{"formula": "tetragonal MoPtAl2 intermetallic", "sg": "P4/mmm, #123", "xc": "r²SCAN", "heat of formation [eV atom⁻¹]": -0.61}
{"formula": "cubic MgPt6Pd intermetallic", "sg": "Fm-3m, #225", "xc": "WC", "heat of formation [eV atom⁻¹]": -0.33}
{"formula": "tetragonal Cu2TlBSe4", "sg": "I-4, #82", "xc": "GGA-PBEsol", "heat of formation [eV atom⁻¹]": -0.14}
{"formula": "cubic barium gallium oxide (Ba3GaO)", "sg": "Pm-3m, #221", "xc": "MACE-MPA-0 (machine-learned potential)", "heat of formation [eV atom⁻¹]": -1.17}
{"formula": "orthorhombic cesium copper cadmium selenide (CsCuCdSe2)", "sg": "Cmme, #67", "xc": "PET-OMat-S (machine-learned potential)", "heat of formation [eV atom⁻¹]": -0.70}
{"formula": "cubic MoCo3 intermetallic", "sg": "Pm-3m, #221", "xc": "RPA@PBEsol", "remark": "doubtful: it includes the strain energy of another functional's geometry", "heat of formation [eV atom⁻¹]": 0.08, "lab value": "MoCo3 (P63/mmc): formation enthalpy -21.2 kJ/mol (298 K, solid-electrolyte emf data)"}
{"formula": "MgAgSn2", "sg": "P4/mmm", "xc": "DFT-LDA", "remark": "doubtful: it includes the strain energy of another functional's geometry", "heat of formation [eV atom⁻¹]": -0.05}
{"formula": "monoclinic Ga3N2Sb", "sg": "Cm, #8", "xc": "HSE", "heat of formation [eV atom⁻¹]": -0.09}